Relaxed structures from a DFT study of Cr on Hf's site in HfO2 (P21/c)

They can include metastable forms and reference structures, such as a clean host or a free molecule. Learned potentials proposed many of the starting structures, and made any amorphous part.

A periodic cell (CrHf23O48, charge -2, atomic moments summing to 3.5 μB), relaxed in r2SCAN with forces of up to 0.20 eV/Å left:
72
Lattice="5.9776 -5.1817 -5.2301 5.9776 5.1817 -5.2301 3.3847 0 10.4407" pbc="T T T"
O 8.458 0.848 -7.023
Hf 10.236 -0.205 -6.792
Hf 7.312 -2.844 -6.277
Hf 7.284 2.397 -6.309
O 9.031 -1.716 -6.055
O 10.847 1.248 -5.33
O 6.174 3.868 -5.202
O 11.346 -1.251 -5.114
O 6.224 -1.249 -5.109
O 8.038 -3.405 -4.426
O 8.028 1.745 -4.412
Hf 9.722 -2.381 -4.168
Hf 9.761 2.827 -4.144
Hf 6.865 0.217 -3.711
Hf 11.973 0.219 -3.702
O 8.6 -0.838 -3.429
O 5.252 -3.833 -2.694
O 5.298 1.304 -2.749
O 10.398 1.344 -2.729
O 5.819 -1.339 -2.506
O 10.892 -1.324 -2.494
O 5.737 3.774 -2.482
O 2.513 0.852 -1.817
O 7.603 0.864 -1.806
O 12.703 0.857 -1.81
O 7.655 -4.29 -1.658
Hf 4.229 -0.234 -1.544
Hf 9.325 -0.214 -1.529
Hf 14.465 -0.205 -1.525
Hf 6.44 -2.84 -1.105
Hf 6.42 2.377 -1.102
O 3.058 -1.744 -0.826
O 8.158 -1.709 -0.802
O 8.165 3.432 -0.827
O 4.869 1.253 -0.132
O 9.973 1.258 -0.121
O 5.357 -1.248 0.104
O 10.466 -1.248 0.119
O 7.173 1.731 0.811
O 12.276 1.733 0.803
O 7.152 -3.417 0.858
Hf 8.9 -2.377 1.083
Hf 8.895 2.817 1.07
Hf 5.999 0.218 1.519
Hf 11.119 0.222 1.533
Cr 1.013 0.157 1.558
O 7.734 -0.85 1.792
O 12.824 -0.864 1.776
O 2.677 -0.848 1.796
O 7.726 4.323 1.79
O 9.573 -3.867 2.452
O 4.448 1.342 2.485
O 9.536 1.346 2.487
O 4.963 -1.34 2.718
O 10.022 -1.347 2.727
O 10.054 3.848 2.682
O 6.752 0.876 3.41
Hf 3.325 -0.205 3.678
Hf 8.465 -0.229 3.698
Hf 5.577 -2.804 4.134
Hf 5.575 2.379 4.132
O 7.273 -1.704 4.408
O 7.253 3.487 4.405
O 9.019 -3.842 4.99
O 9.112 1.235 5.094
O 4.025 1.267 5.104
O 4.487 -1.25 5.323
O 6.338 1.722 6.013
Hf 8.083 -2.438 6.304
Hf 8.065 2.844 6.29
Hf 5.17 0.212 6.726
O 6.883 -0.887 7.011
